- In4AlN4As [R3m]: MACE-MPA-0 (machine-learned potential) volume 17 A^3/atom
- In3Ga2P4As [I-4m2]: GFN1-xTB (tight binding) compression modulus 68 GPa
- TiCo₃Al₂ intermetallic [P4/mmm, #123]: LDA total magnetic moment per atom 0.0 μB per atom
- C₆N₄ [P2₁/c, #14], +1.6% (010) biaxial strain: r²SCAN+D3(BJ) elastic strain energy 0.108 meV atom⁻¹, direction-averaged in-plane stress σ_ip (positive for tension) 0.261 GPa
- Zr₆AgAu intermetallic [Pm-3, #200]: SG4 volume 20 A^3/atom
- Ca₄MgCdP₂As₂ [Cm, #8]: HSE unit cell dimension a 16.04 Å, cell parameter along the b axis 4.232 Å, c 7.285 Å, crystallographic density D_x 3.418 g/cc, ⟨d_NN⟩ 2.727 Å, β angle of the conventional unit cell 90.22 deg
- Fe₅Al₃ intermetallic [Cmmm, #65], ε_[001] = -0.75%, uniaxial: r²SCAN (remark: doubtful: it relaxed to a cell whose proportions differ from the given one's by over 8%) total magnetic moment per atom 1.5 μB per atom
- cesium indium chloride (Cs₂InCl₅) [P4/mmm, #123], +1% strain along [100], no Poisson relaxation: HSE06+BSE binding energy E_bind of the lowest momentum-direct exciton 1.381 eV, index of refraction at 589 nm (excitons included) 1.784
- RbIrSbO₆ [P312, #149], [11-20]–[0001] shear strain: +1.8%: N12 density of states N(E) averaged over approximately E_F ± 0.2 eV 0.434 states/eV per atom, degree of spin polarisation around E_F 48.89 %, maximum site-projected spin moment 1.254 μB, elastic strain energy 0.185 meV atom⁻¹, shear stress 0.202 GPa
- HfNbSi4C6 [Cm]: MACE-MPA-0 (machine-learned potential) E_f 0.0 eV per atom
- gold nickel boride (Au₂Ni₃B₂) [C2/m, #12]: PET-OMat-S (machine-learned potential) volume 11 A^3/atom
- hafnium platinum sulfide (HfPt₂S₆) [C2/m, #12]: vdW-DF-C09 (remark: doubtful: it includes the strain energy of another functional's geometry) E_f -1.0 eV per atom
- Mg₃LaZr₂ intermetallic [P4/mmm, #123]: LDA density of states N(E) averaged over approximately E_F ± 0.2 eV 1.170 states/eV per atom
- lanthanum palladium oxide (La₂Pd₂O₇) [Fd-3m, #227]: WC calculated lowest direct band-gap energy E_dir 0.912 eV
- ordered Sn₀.₅Si₀.₅O₂ [F-43m, #216]: r²SCAN lowest ω_opt(Γ) (< 0 if imaginary) -115.5 cm⁻¹
- ordered Sn₀.₂₅Ge₀.₁₂₅Si₀.₆₂₅ [P1, #1]: r²SCAN calculated energy gap 0.3 eV
- tantalum titanium bismuth phosphide (TaTi₃Bi₂P₂) [P3m1, #156]: r²SCAN+rVV10 density of states N(E) averaged over approximately E_F ± 0.2 eV 0.412 states/eV per atom
- Hf3B4 [Immm], at 5 GPa: HSEsol volume 11 A^3/atom
- α-Li₃N: r²SCAN+D4 static dielectric constant 10 [observed: static permittivity 10.5 (in the basal plane, infrared reflectivity)]
- VCu [P4/mmm]: r²SCAN crystallographic density D_x 7.699 g/cc, ⟨d_NN⟩ 2.518 Å, unit cell dimension a 2.518 Å, c 3.895 Å, mean bond length between the Cu site and its 12 nearest neighbours 2.598 Å
- strontium yttrium oxide (Sr₂Y₂O₅) [P4/mmm, #123]: MS2 (remark: doubtful) harmonic mean of the directional hole effective masses 1.288 m_e
- Rh3Tl4 [R-3m]: GGA-PBEsol density of states N(E) averaged over approximately E_F ± 0.2 eV 0.700 states/eV per atom
- 2H-CuAlO₂, ε_[11-20] = +2.4%, uniaxial: r²SCAN elastic strain energy 4.746 meV atom⁻¹, uniaxial stress σ (positive in tension) 6.523 GPa
- tantalum platinum sulfide (TaPtS₄) [P2/m, #10]: rVV10 compression modulus 42 GPa
- AuS₂Cl [C222₁, #20], ε_[100] = -0.5%, uniaxial: DD-r²SCANH (remark: doubtful: the k-points may have missed a band edge, or a crossing of bands) calculated energy gap 1.9 eV
- delta′-NbN [P63/mmc], +3% uniaxial strain along [11-20], other dimensions held: HISS+SOC calculated energy gap 0.0 eV [observed: unstrained NbN (phase not stated): band gap 0 eV (a metal, no gap)]
- Ti₂V₂C₃N [R-3m, #166]: PET-MAD-S 1.6 (machine-learned potential) volume 9 A^3/atom
- Pb4N2Se [Cmcm]: LDA (remark: doubtful: it includes the strain energy of another functional's geometry) E_f 0.1 eV per atom
- 2H-GeC, -1.5% (0001) biaxial strain: GGA-PBEsol unit cell dimension a 3.169 Å, c 5.312 Å, crystallographic density D_x 6.084 g/cc, ⟨d_NN⟩ 1.951 Å, shortest C nearest-neighbour distance 1.951 Å, distance from C to its farthest first-shell neighbor 1.979 Å
- K4CdZnSn2 [Cm]: PET-OMAD-S (machine-learned potential) shear modulus (VRH average) 7.33 GPa, isotropic Young's modulus in the Voigt–Reuss–Hill (VRH) scheme 18.67 GPa, frequency of the highest optical mode at Γ in the computed cell 224.2 cm⁻¹, relative energy vs. the C2/m ordering with 100% heteroatomic pairs 0.582 meV atom⁻¹, ν_H 0.273, longitudinal sound speed in the polycrystalline material 2.645 km/s
- Co₄PdCu intermetallic [P-6, #174]: GGA-PBEsol volume 11 A^3/atom
- BaMgSeSO₈ [R3, #146], at a pressure of 7.5 GPa: MS0 calculated lowest direct band-gap energy E_dir 5.434 eV